Task: estimate the r²SCAN result for BiZnBaSb (C2/m, No. 12).
Answer: lattice constant a 6.469 Å, lattice constant b 6.469 Å and lattice constant c 12.45 Å

Task: estimate the PBEsol result for ordered Cd0.375Hg0.25Zn0.375S (P3m1, No. 156).
Answer: lattice constant a 3.986 Å and lattice constant c 26.42 Å

Task: estimate the HSE06 result for Sn2FeLiO6 (C2/c, No. 15) (remark: not the ground state).
Answer: lattice constant a 11.35 Å, lattice constant b 7.754 Å, lattice constant c 5.925 Å, density 5.439 g/cm³, mean distance to the nearest neighbour 1.971 Å and β of the conventional cell 111.9 °

Task: estimate the PBEsol result for ordered PbSe0.75Te0.25 (Imm2, No. 44).
Answer: lattice constant a 6.201 Å, lattice constant b 12.38 Å and lattice constant c 6.201 Å

Q: What does PBEsol give for Ba replacing La (BaLa) in infinite-layer NiLaO2 (1 in every 8 substituted)?
A: The lattice constant a is 3.883 Å, the lattice constant c is 3.403 Å, the mean distance from the doped site to its 8 nearest neighbours is 2.704 Å and the change in volume per atom is 1.425 %.

Task: estimate the r²SCAN result for AuCsS (Cmcm, No. 63).
Answer: lattice constant a 7.042 Å, lattice constant b 8.513 Å, lattice constant c 6.801 Å, density 5.897 g/cm³, mean distance to the nearest neighbour 2.733 Å and shortest distance between two atoms 2.320 Å

Task: estimate the r²SCAN result for S replacing N (SN) (next to 1 Si) in Sc2CaSiN4 (Cmcm, No. 63) (1 in every 16 substituted).
Answer: lattice constant a 3.135 Å, lattice constant b 11.10 Å, lattice constant c 11.29 Å, mean distance from the doped site to its nearest neighbour 2.126 Å and change in volume per atom 3.848 %

When CsAuI4O12 (C2) is measured, a = 13.775, b = 5.589, c = 8.482 Å (single crystal, 293 K, single-crystal X-ray diffraction, on the paper's own axes).
Q: What does PBEsol give for CsAuI4O12 (C2)?
A: The lattice constant a is 13.71 Å, the lattice constant b is 5.746 Å and the lattice constant c is 8.179 Å.

Task: estimate the r²SCAN result for V3HfC4 (R-3m, No. 166).
Answer: lattice constant a 3.030 Å and lattice constant c 29.46 Å

Task: estimate the r²SCAN result for ordered Sn0.5Si3Ge2.5C (R3m, No. 160).
Answer: lattice constant a 3.764 Å and lattice constant c 64.77 Å

Q: What does r²SCAN give for Sn replacing Mg (SnMg) in RhMgSb (F-43m, No. 216) (1 in every 8 substituted)?
A: The lattice constant a is 6.225 Å, the mean distance from the doped site to its 4 nearest neighbours is 2.624 Å and the change in volume per atom is 1.124 %.

Q: What does HSE06+D3 give for Sn replacing Se (SnSe) in SiSe2 (C2/m, No. 12) (1 in every 24 substituted)?
A: The lattice constant a is 5.567 Å, the lattice constant b is 11.05 Å, the lattice constant c is 5.881 Å, the mean distance from the doped site to its 2 nearest neighbours is 2.678 Å and the change in volume per atom is -0.001 %.